Simulation summary

compound	symmetry	case	experimental value	theory	calculated band gap [eV]
Ba2IrO4	I4/mmm, no. 139	+0.8% isotropic strain within the (100) plane	Ba2IrO4 (I4/mmm): band gap = 0.11 eV (film, 295 K, optical absorption edge)	r2SCAN+SOC	0.00
HfNiGa2	Cmcm, no. 63	-	-	DFT-HSE06	0.00